Calculated properties

cubic Fe3Ge (Pm-3m), (111) surface plane, 4.1 Å thick film
functional: DFT-PBEsol
magnetic moment: 1.70 Bohr magnetons per atom

monoclinic AlGa2B3N6 (Cm), (010) surface plane, 8.6 Å thick film
functional: DFT-PBEsol
remark: doubtful: the cells may differ in a second way, such as a distortion that only some of them made, so their differences needn't come from the stated change
electron affinity: 3.18 eV

triclinic NbOI2 (niobium oxide diiodide) (P1), neutral O monovacancy, relative to the pure elements, supercell of 32 atoms
functional: MACE-MPA-0+D3(BJ) (machine-learned potential)
E_f: 4.90 eV

triclinic CaMgGe4O10 (P1)
functional: revPBE+D3(BJ)
remark: doubtful: it includes the strain energy of another functional's geometry
ΔE_f: -2.01 eV atom⁻¹

alpha-cristobalite silica (P41212)
functional: DFT-HSE06
calculated min. direct gap: 7.312 eV
lab value: SiO2 (P42/mnm): optical gap = 8.75 eV (single crystal, 290 K, optical absorption threshold)

rhombohedral Ti2N (dititanium nitride) (R-3m), (11-20) surface plane, 7.5 Å thick film
functional: DFT-PBE
N(E) within ~0.2 eV of E_F: 0.980 states/eV per atom

ScInN2 (Pmn21), S substituting for N (next to 1 In and 3 Sc), 1 in 16
functional: AM05
remark: doubtful: it includes the strain energy of another functional's geometry
energy of substitution: 0.83 eV

orthorhombic In4GaP5 (Imm2)
functional: DFT-PBEsol
G_VRH: 35.35 GPa
VRH Young's modulus: 90.67 GPa
Poisson's ratio from the Hill-averaged bulk and shear moduli: 0.282
Vickers hardness (empirical model): 5.339 GPa

monoclinic HfSe2 (hafnium diselenide) (P21/c)
functional: DFT (LDA)
calculated min. direct gap: 0.766 eV
lab value: HfSe2 (1T, P-3m1): smallest direct gap = 2.02 eV (reflectivity)

L10 NiPt (P4/mmm), (110) surface plane, 11.4 Å thick film
functional: DFT-PBEsol
vacuum work function: 5.43 eV

Cu3Au-type AuAg3, (111) surface plane, 9.6 Å thick film
functional: EAM (force field)
surface energy σ: 0.94 J/m^2

trigonal Hf6NiSb2 (P31m), neutral Hf monovacancy (14-fold site), relative to the pure elements, supercell of 27 atoms
functional: DFT (LDA)
remark: doubtful: it includes the strain energy of another functional's geometry
E_f: 3.34 eV

tetragonal RhPt (P4/mmm)
functional: PET-OMat-S (machine-learned potential)
ΔH_mix from the Fm-3m end members Pt and Rh: -24.63 meV atom⁻¹

TiPdGe (P31m), neutral Ge vacancy (next to 6 Pd and 3 Ti), 27-atom cell
functional: DFT-PBE
N(E) within ~0.4 eV of E_F: 0.676 states/eV per atom

hexagonal Ag2Ga (P-62m), Sn substituting for Ga (site 1 of 2), 1 out of 9
functional: DFT-r2SCAN
energy of substitution: 0.47 eV

TaMoSe4, Cl substituting for Se (next to 1 Mo and 2 Ta) in a sheet, 1 out of 24
functional: DFT-r2SCAN
N(E) within ~0.4 eV of E_F: 0.408 states/eV per atom

tetragonal MgGeP2 (magnesium germanium phosphide) (I-42d), (110) surface plane, 8.2 Å thick film
functional: DFT-PBEsol
ionization potential (IP): 5.42 eV

monoclinic GeSi2N4 (Pm), In substituting for Si (site 1 of 4), 1 out of 8
functional: DFT-PBEsol
remark: doubtful
energy of substitution: 6.13 eV

tetragonal ReNCl4 (rhenium nitride tetrachloride) (I4), Tc substituting for Re, 1 out of 4
functional: DFT (LDA)
remark: doubtful: it includes the strain energy of another functional's geometry
energy of substitution: 0.52 eV

Hf2TiN3 (C2/m), Cl substituting for N (site 2 of 2), 1 in 15
functional: DFT (LDA)
N(E) within ~0.4 eV of E_F: 0.395 states/eV per atom

Ga2SeS (P3m1), sheet, 3 layers
functional: r2SCAN+D3(BJ)
cleavage energy: 0.27 J/m^2

tetragonal Fe2PtPd (P4/mmm)
functional: DFT-PBE
elastic stiffness c12: 73.94 GPa
elastic stiffness c13: 137.3 GPa
elastic stiffness c33: 275.3 GPa
elastic stiffness c44: 103.9 GPa
maximum local spin moment: 2.948 μ_B

hexagonal NaIn2 (P6/mmm), (10-11) surface plane, 5.5 Å thick film
functional: PBE+D3
vacuum work function: 3.36 eV

rhombohedral Ga4AlSb5 (R3m), (11-20) surface plane, 8.7 Å thick film
functional: PET-OMAD-S+D3(BJ) (machine-learned potential)
surface energy σ: 0.79 J/m^2

monoclinic ZrBr4 (zirconium tetrabromide) (P2/c)
functional: PBE+D3(BJ)
mass per unit volume: 4.221 g/cm3
average distance from each atom to its closest neighbor: 2.553 angstrom
length of lattice vector a: 6.682 angstrom
b: 7.806 angstrom
lattice constant c: 6.534 angstrom
conventional-cell β: 108.5 °
lab value: ZrBr4 (Pa-3): density = 3.98 g/cm³

Hf3ZrS5Se3 (Pm), sheet, 2 layers
functional: r2SCAN+rVV10
calculated min. direct gap: 1.087 eV

orthorhombic Al4Ta3NbO16 (Immm)
functional: MACE-MPA-0 (machine-learned potential)
volume: 10.6 A^3/atom

Na4GeO3 (Cc)
functional: SevenNet-0 (machine-learned potential)
ΔE_f: -1.48 eV atom⁻¹

orthorhombic K2AgTaS4 (Fddd), (010) surface plane, 10.1 Å thick film
functional: DFT-PBE
average distance from each atom to its closest neighbor: 2.545 angstrom
separation of the film's two opposite outermost atomic planes: 9.214 angstrom
shortest nearest-neighbor distance: 2.289 angstrom

InAl5N6 (P31m), Zn substituting for Al (site 1 of 2), 1 in 15
functional: DFT-r2SCAN
length of lattice vector a: 5.529 angstrom
lattice constant c: 5.090 angstrom
average nearest-neighbor distance at the 4-coordinate dopant site: 2.046 angstrom
relative change in mean atomic volume: 0.922 %

triclinic TaNbSb2O10 (P1)
functional: MACE-MPA-0 (machine-learned potential)
G_VRH: 73.80 GPa
VRH Young's modulus: 183.3 GPa
ω_max(Γ) of the simulation cell: 892.9 cm-1
NbSbO5–TaSbO5 mixing energy (Cc endmembers as reference): 1.341 meV atom⁻¹
Poisson's ratio from the Hill-averaged bulk and shear moduli: 0.242
longitudinal wave speed c_L in a polycrystal: 5.763 km/s

monoclinic CdZn3Se2Te2 (Pm)
functional: DFT-PBEsol
calculated widest band gap in the vicinity of the Fermi level: 0.553 eV
calculated ε(lowest unoccupied) − ε(highest occupied): 0.553 eV